Formula, Symmetry, System, Theory, Remark, Result, experiment
ordered Zr0.5Ti0.5O2, C2/m, "under biaxial strain of -1.5% in the (001) plane, other dimensions fixed", DFT (PBE), -, mean electron mass 0.76 m_e, -
nickel orthotellurate (Ni3TeO6), R3, "under biaxial strain of -3% in the (0001) plane, other dimensions fixed", DFT (PBEsol), -, "largest spin moment on one atom 1.429 μB; energy relative to the unstrained cell 28.47 meV/atom; mean in-plane stress, positive in tension -15.41 GPa", "unstrained Ni3TeO6 (R3): ordered moment = 2.03 μB (for Ni, neutron powder diffraction)"
Pb2ZrSnO6, Fm-3m, -, DFT (PBEsol), without LO-TO splitting, top optical phonon 814 cm-1, -
ordered Hf0.5Zr0.5GeS4, P422, -, PET-MAD-S 1.6 (machine-learned potential), -, bulk modulus 103 GPa, -
Au6GaAlCl12, R-3m, -, DFT (PBEsol), doubtful, density of states within about 0.4 eV of the Fermi level 0.291 states/eV per atom, -
PTaO4, Cmmm, -, PET-OMAD-S (machine-learned potential), -, lowest optical phonon at the zone centre (negative if imaginary) 154.7 cm⁻¹, -
Ca3Au8, Im-3m, at 6 GPa, MACE-MPA-0 (machine-learned potential), -, volume 21.1 Å³/atom, -
zinc-blende magnesium sulfide, -, -0.75% [111] uniaxial strain, DFT (r2SCAN), -, theoretical smallest direct gap 4.120 eV, -
CsAu2Cl3, Cmcm, -, optB88-vdW, doubtful, hole mass (harmonic mean over directions) 1.603 m_e, -
ordered Na0.5Li0.5TaO3, R3, +0.75% [0001] uniaxial strain, DFT (PBE), -, lattice constant a 5.388 Å; lattice constant c 14.00 Å; density 6.906 g/cm³; mean distance to the nearest neighbour 1.999 Å; shortest distance from Na to its first shell of neighbours 2.322 Å; longest distance from Na to its first shell of neighbours 2.575 Å, -
LiBiTeO6, Imma, -, PET-MAD-S 1.6+D3(BJ) (machine-learned potential), without LO-TO splitting, top optical phonon 842 cm-1, -
TiSnS4, P-3m1, using the HfSnS4 cell parameters, r2SCAN+rVV10, -, hole mass (harmonic mean over directions) 0.893 m_e, -
EuGe2-type calcium disilicide, P-3m1, -1.5% (11-20) biaxial strain, DFT-LDA, -, "density of states within about 0.2 eV of the Fermi level 0.193 states/eV per atom; mean Fermi velocity 6.607 10⁵ m/s; mean in-plane stress, positive in tension -1.955 GPa", -
MgZnSiO4, C2/m, -1% [010] uniaxial strain, DFT (PBE), -, volume 10.9 Å³/atom, -
ordered Hf0.5Ti0.5WO4, Cmm2, -1.5% (001) biaxial strain, revPBE, -, "density of states within about 0.4 eV of the Fermi level 0.500 states/eV per atom; energy relative to the unstrained cell 5.520 meV/atom; mean in-plane stress, positive in tension -4.562 GPa", -
ordered Sn0.5Ge0.5O2, Cmmm, -, DFT (PBE), -, theoretical smallest direct gap 1.016 eV, -
WTaSe2Te2, P-6m2, -, optB86b-vdW, -, volume 23.6 Å³/atom, -
BaSrZrNbO6, F-43m, +1.6% (110) biaxial strain, DFT (PBEsol), -, "density of states within about 0.2 eV of the Fermi level 0.209 states/eV per atom; energy relative to the unstrained cell 6.400 meV/atom; mean in-plane stress, positive in tension 4.668 GPa", -
Zr3Al3C5, P63/mmc, -3.6% biaxial strain in the (11-20) plane, DFT (PBEsol), -, strain normal to the (11-20) plane 2.086 %, -
TiHfCN, P4/mmm, -, DFT (PBE), -, elastic constant C13 105.8 GPa; elastic constant C33 520.8 GPa; elastic constant C44 168.1 GPa, -
ordered Ge0.5Si4.5C, Cm, -, DFT (r2SCAN), -, energy of formation 0.19 eV/atom, -
aluminum antimonide (AlSb), Pa-3, -, PET-MAD-S 1.6 (machine-learned potential), -, energy relative to the zinc blende structure 136.9 meV/atom, -
ZrNb3Si4, Pm, -, LAK, -, energy of formation -0.64 eV/atom, -
dhcp aluminum, P6_3/mmc, P = 1.5 GPa, DFT (r2SCAN), -, density of states within about 0.2 eV of the Fermi level 0.360 states/eV per atom; mean Fermi velocity 13.57 10⁵ m/s, -
boron nitride (BN), -, freestanding sheet, DFT (PBE), doubtful, mean electron mass 0.95 m_e, -
Mo3Co3B, Fd-3m, -, DFT (PBE), -, energy of formation -0.03 eV/atom, -
macedonite (lead titanate), -, +1.5% (001) biaxial strain, DFT (PBE), doubtful: it relaxed to a cell whose proportions differ from the given one's by over 8%, "hole mass (harmonic mean over directions) 0.592 m_e; energy relative to the unstrained cell 3.004 meV/atom; mean in-plane stress, positive in tension 2.142 GPa", -
BaPtP, P213, +3% uniaxial strain along [111], DFT (PBEsol), -, theoretical band gap 0.00 eV, "unstrained BaPtP (P213): band gap = 0 eV (a metal, no gap)"
wurtzite InP, P63mc, -, PET-OMAD-S (machine-learned potential), -, bulk modulus 64 GPa, "InP (zincblende, F-43m): bulk modulus = 71.1 GPa (300 K, derived from measured elastic constants, ultrasonic wave velocity)"
Mg3Hf2O7, Cmc2_1, -, revPBE, doubtful, hole mass (harmonic mean over directions) 1.054 m_e, -
hexagonal sodium bismuthide, P6_3/mmc, -, DFT (PBEsol), -, volume 30.5 Å³/atom, -
LiAlTe2, Amm2, -, PBE+D3, -, energy of formation -0.51 eV/atom, -